1. rhombohedral bismuth telluride (R-3m), +1% biaxial strain in the (0001) plane: PBE+D3(BJ) (0001) out-of-plane strain -1.087 %
2. hcp cadmium, +1.5% uniaxial strain along [11-20]: GGA-PBE (remark: without LO-TO splitting) top zone-centre optical mode 125 cm⁻¹
3. monoclinic ordered LiCl0.75Br0.25 (C2/m), +3% biaxial strain in the (001) plane, other dimensions held: MACE-MPA-0 (machine-learned potential) energy difference ΔE with respect to the unstrained lattice 7.121 meV per atom, average of the two in-plane principal stresses (tension taken as positive) 1.871 GPa
4. hexagonal boron nitride (P-6m2), -2.4% biaxial strain in the (0001) plane: LDA (remark: without LO-TO splitting) top zone-centre optical mode 1531 cm⁻¹ [experimental value: unstrained BN (hexagonal, P63/mmc): highest zone-centre phonon = 1370 cm⁻¹ (Lorentz oscillator parameters from literature infrared data)]
5. hexagonal TiSiC2 (P63mc): GGA-PBEsol ρ 3.583 g/cm³, nearest-neighbor distance averaged over all atoms 1.929 angstrom, lattice constant a 3.170 angstrom, lattice parameter c 10.65 angstrom, mean distance d_avg of the 4 nearest atoms from the Ti site 2.010 angstrom
6. trigonal PtNi2Fe3 (P3m1): EAM (force field) G_VRH 64.47 GPa, Young's modulus E in the Hill approximation 174.0 GPa, elastic modulus C11 323.1 GPa, elastic modulus C12 144.3 GPa, elastic modulus C13 111.3 GPa, elastic modulus C33 349.6 GPa
7. hexagonal Hf3Si3N8 (P-6): GLLB-SC directional harmonic mean hole mass ⟨1/m_h*⟩⁻¹ 4.120 m₀
8. rhombohedral Li2CdMn3O8 (R-3m), -1.5% biaxial strain in the (11-20) plane: GGA-PBE average volume per atom 11.2 Å³/atom
9. orthorhombic ZrSi2O6 (C222), -4.5% biaxial strain in the (100) plane, other dimensions held: HSE06@PBE theoretical band gap 6.69 eV
10. anatase-type zirconia (I41/amd): rigid-ion Morse (force field) average volume per atom 14.2 Å³/atom [experimental value: ZrO2 (P21/c): volume = 11.73 Å³/atom (298 K, diffraction)]
11. NiClI, sheet, +1% biaxial strain in its plane: r²SCAN largest local magnetic moment (spin contribution) 1.447 Bohr magnetons
12. TaTi3Si4 (Pmmm): PET-OMAD-S (machine-learned potential) G_VRH 51.66 GPa, Young's modulus E in the Hill approximation 138.2 GPa
13. orthorhombic barium metasilicate (Amm2): GW (G0W0 from PBEsol) theoretical minimum vertical band gap 5.612 eV
14. monoclinic ordered MoSe0.25Te1.75 (Pm): HSE06@PBE theoretical minimum vertical band gap 1.249 eV
15. hexagonal palladium monogermanide (P63/mmc), started as wurtzite: GGA-PBE ρ 7.191 g/cm³, nearest-neighbor distance averaged over all atoms 2.512 angstrom, lattice constant a 4.359 angstrom, lattice parameter c 5.025 angstrom, shortest interatomic distance involving Pd 2.512 angstrom
16. trigonal LiBaGaF6 (P-31c), -0.5% uniaxial strain along [0001]: SevenNet-0+D3(BJ) (machine-learned potential) energy difference ΔE with respect to the unstrained lattice 0.061 meV per atom, axial stress under uniaxial loading (tensile positive) -0.263 GPa
17. cubic hafnium disulfide (Pa-3): PET-MAD-S 1.6 (machine-learned potential) (remark: without LO-TO splitting) top zone-centre optical mode 367 cm⁻¹ [experimental value: HfS2 (P-3m1): highest zone-centre phonon = 338 cm⁻¹ (Raman at room temperature)]
18. trigonal Mg2Mn4S5Se (P3m1): MACE-MPA-0 (machine-learned potential) average volume per atom 23.5 Å³/atom
19. wurtzite MgTe (P63mc), +3% biaxial strain in the (10-10) plane: PET-MAD-S 1.6 (machine-learned potential) average volume per atom 34.9 Å³/atom [experimental value: unstrained MgTe (P63mc): volume = 33.00 Å³/atom (diffraction)]
20. HfTiO4 (Pmmn), at 15 GPa: PET-MAD-S 1.6 (machine-learned potential) average volume per atom 9.8 Å³/atom
21. trigonal BaSc2Si2O8 (P-3c1): PW91 (remark: doubtful: it includes the strain energy of another functional's geometry) formation enthalpy -3.16 eV atom⁻¹
22. orthorhombic ScB7N8 (Amm2): PBE+D3(BJ) effective mass of electrons 1.31 m₀
23. GaAlSb2 (Ima2): LDA formation enthalpy -0.12 eV atom⁻¹
24. tetragonal perovskite lead titanate: r²SCAN nearest-neighbor distance averaged over all atoms 1.994 angstrom, lattice constant a 3.867 angstrom [experimental value: a = 3.898, c = 4.151 Å (macedonite)]
25. tetragonal ordered CdTe0.5Se0.5 (P-4m2), -1.2% biaxial strain in the (110) plane: Stillinger-Weber (force field) energy difference ΔE with respect to the unstrained lattice 2.156 meV per atom, average of the two in-plane principal stresses (tension taken as positive) -0.945 GPa
26. HfZrSnS6 (P3m1): r2SCAN+rVV10 theoretical minimum vertical band gap 1.824 eV
27. trigonal Ni4Cu3Sn7 (P3m1): MACE-MPA-0 (machine-learned potential) elastic modulus C11 41.18 GPa, elastic modulus C12 55.33 GPa, elastic modulus C13 50.78 GPa, elastic modulus C33 77.16 GPa, elastic modulus C44 7.60 GPa
28. cubic Eu3GaO (Pm-3m): SevenNet-0 (machine-learned potential) (remark: without LO-TO splitting) top zone-centre optical mode 140 cm⁻¹
29. zinc-blende boron antimonide: GGA-PBE theoretical band gap 0.78 eV
30. hexagonal cadmium selenide (P63/mmc): PBE+D3(BJ) ρ 6.937 g/cm³, nearest-neighbor distance averaged over all atoms 2.840 angstrom, lattice constant a 3.996 angstrom, lattice parameter c 6.625 angstrom, shortest interatomic distance involving Cd 2.840 angstrom [experimental value: CdSe (P63mc): density = 5760 kg/m³]
31. rutile NiF2 (P42/mnm): mBJ net magnetization 0.00 Bohr magnetons per atom
32. monoclinic In2GaAlO6 (Cm): MACE-MPA-0 (machine-learned potential) bulk modulus K 132 GPa